First-principles data

DD-RSH-CAM with spin-orbit coupling predicts that HfSe2 in P-3m1 has a calculated band gap of 0.67 eV. Experimentally, it has a band gap of 1.0 eV (295 K, scanning tunnelling spectroscopy). r2SCAN+rVV10 gives B1 zinc(II) oxide a formation energy of -1.59 eV/atom. Experimentally, ZnO (zincite, P63mc) has a formation enthalpy of -348 kJ/mol (298 K). DFT (r2SCAN) predicts that the (111) facet of orthorhombic IrLa in Cmcm, orthorhombic has a surface energy of 0.97 J/m2. DFT (r2SCAN) gives tetragonal IrCo8 in I4/mmm, tetragonal a bulk modulus of 213 GPa. a calculation of effective masses (r2SCAN on HSE06's structure, without spin-orbit coupling) predicts that rhombohedral HgMg4S5 in R3m, rhombohedral has a distance from the electrons' edge to the other spin's of 0.00 eV, an electrons' distance to the next band at their edge of 1.72 eV, a holes' least distance to the next band, among the states near their edge of 0.00 eV, a hole mass in the lightest direction of 0.70 mₑ, a distance from the holes' edge to the other spin's of 0.00 eV and a holes' distance to the next band at their edge of 0.00 eV. r2SCAN+U+rVV10 predicts that dittmarite-type KMnPO4·H2O has a density of 3.05 g/cm³ and an energy above competing phases of -15 meV/atom. hybrid DFT (HSE06) predicts that orthorhombic YLuO3 in Pnma, orthorhombic has a calculated least direct gap of 6.11 eV. DFT (r2SCAN) predicts that the (321) facet of A15 OsNb3 in Pm-3n, cubic has a work function of 3.81 eV.